Formula & Space group & System & experiment & Theory & Result \\
\hline
C$_{3}$H$_{12}$GaN & R3m, #160 & at p = 6 GPa & C3H12GaN (R3m) at ambient pressure: a = 9.297, c = 6.665 Å (150 K, diffraction) & HSE06+D3 & unit-cell edge length a 8.344 angstrom; cell length c 5.999 angstrom; ρ$_{calc}$ 1.816 g/cm^3; mean nearest-neighbour (NN) spacing 1.215 angstrom; distance from hydrogen to the closest atom in its first coordination shell 1.087 angstrom; maximum first-shell H–neighbour separation r$_{max}$ 1.538 angstrom \\
Pt$_{3}$S$_{3}$Se$_{7}$Ti$_{2}$ & P3m1, #156 & - & - & r2SCAN+D3(BJ) & unit-cell edge length a 3.608 angstrom; cell length c 27.82 angstrom; ρ$_{calc}$ 7.043 g/cm^3; mean nearest-neighbour (NN) spacing 2.482 angstrom; distance from titanium to the closest atom in its first coordination shell 2.450 angstrom; maximum first-shell Ti–neighbour separation r$_{max}$ 2.583 angstrom \\
As$_{4}$GeSTe$_{6}$ & P$\bar{3}$m1, #164 & under biaxial strain of +0.5% in the (0001) plane & - & r2SCAN+rVV10 & unit-cell edge length a 4.033 angstrom; cell length c 22.93 angstrom; ρ$_{calc}$ 6.016 g/cm^3; mean nearest-neighbour (NN) spacing 2.831 angstrom; distance from tellurium to the closest atom in its first coordination shell 2.815 angstrom; maximum first-shell Te–neighbour separation r$_{max}$ 2.993 angstrom \\
Nb$_{3}$Ru$_{5}$Ti$_{2}$ & P4/mmm, #123 & at p = 5 GPa & - & r²SCAN & unit-cell edge length a 3.061 angstrom; cell length c 15.90 angstrom; ρ$_{calc}$ 9.806 g/cm^3; mean nearest-neighbour (NN) spacing 2.666 angstrom; distance from titanium to the closest atom in its first coordination shell 2.627 angstrom; maximum first-shell Ti–neighbour separation r$_{max}$ 2.633 angstrom \\
Al$_{3}$As$_{3}$Ga$_{3}$PSb$_{2}$ & Cm, #8 & under uniaxial strain of +3% in the [100] direction & - & HSE & unit-cell edge length a 7.304 angstrom; cell parameter along the b axis 12.19 angstrom; cell length c 7.107 angstrom; ρ$_{calc}$ 4.426 g/cm^3; mean nearest-neighbour (NN) spacing 2.465 angstrom; distance from phosphorus to the closest atom in its first coordination shell 2.371 angstrom \\
Ga6AlSb6As & R3m & at 2 GPa & - & r²SCAN & unit-cell edge length a 4.254 angstrom; cell length c 72.90 angstrom; ρ$_{calc}$ 5.454 g/cm^3; mean nearest-neighbour (NN) spacing 2.586 angstrom \\
IrO$_{6}$Sc$_{3}$ & R$\bar{3}$, #148 & - & - & r²SCAN & unit-cell edge length a 8.880 angstrom; cell length c 10.40 angstrom; ρ$_{calc}$ 5.934 g/cm^3; mean nearest-neighbour (NN) spacing 2.068 angstrom; distance from iridium to the closest atom in its first coordination shell 2.059 angstrom; maximum first-shell Ir–neighbour separation r$_{max}$ 2.093 angstrom \\
GeSb$_{2}$SeTe$_{3}$ & Pm, #6 & under biaxial strain of -1% in the (001) plane & - & rev-vdW-DF2 & unit-cell edge length a 7.212 angstrom; cell parameter along the b axis 4.177 angstrom; cell length c 14.01 angstrom; ρ$_{calc}$ 6.220 g/cm^3; mean nearest-neighbour (NN) spacing 2.917 angstrom; distance from antimony to the closest atom in its first coordination shell 2.973 angstrom \\